{"compound": "BaSr7Ti4Tc4O24", "space_group": "Pmmm", "method": "r2SCAN", "volume [Å³/atom]": 12.3}
{"compound": "β1-NiZn", "space_group": "P4/mmm", "method": "r2SCAN+rVV10", "volume [Å³/atom]": 11.4, "experiment": "volume 12.19 Å³/atom (diffraction)"}
{"compound": "CoSi2Bi", "space_group": "P-3m1", "system": "no spin", "method": "r2SCAN+rVV10", "formation energy [eV/atom]": -0.23}
{"compound": "Zn10Fe3P11S36", "space_group": "P1", "method": "r2SCAN+rVV10", "formation energy [eV/atom]": -0.50}
{"compound": "MgZnNiPtS4", "space_group": "P-1", "method": "r2SCAN+rVV10", "formation energy [eV/atom]": -0.84}
{"compound": "SrMoSiO6", "space_group": "P1", "method": "r2SCAN", "volume [Å³/atom]": 14.1}
{"compound": "Mg2SnGeP4", "space_group": "I-4", "system": "carriers: electrons", "method": "HSE06 with spin-orbit coupling where it matters, over all directions", "electron effective mass [m_e]": 0.43}
{"compound": "PdIn2SiSe6", "space_group": "P3_1", "method": "r2SCAN+rVV10", "volume [Å³/atom]": 26.4}
{"compound": "CaCu2ZnO4", "space_group": "P42/mmc", "method": "r2SCAN", "remark": "not an altermagnet", "spin polarisation of a current along its best direction [%]": 0.00, "largest altermagnetic splitting [eV]": 0.00, "mean altermagnetic splitting [eV]": 0.000}
{"compound": "Ni3Pt4", "space_group": "I4/mmm", "system": "double counting: fixed, bands: r2scan, kelvin: 600", "method": "r2SCAN+DMFT at 600 K with a fixed double counting, paramagnetic", "paramagnet's largest lasting local moment along one axis by DMFT [μB]": 0.34, "largest instantaneous local moment along one axis by DMFT [μB]": 1.05}
{"compound": "Ti2Mn2FeAl", "space_group": "Cmcm", "method": "r2SCAN", "bulk modulus [GPa]": 96}
{"compound": "LiZn3Sc2S6", "space_group": "P3m1", "method": "r2SCAN+rVV10", "formation energy [eV/atom]": -1.49}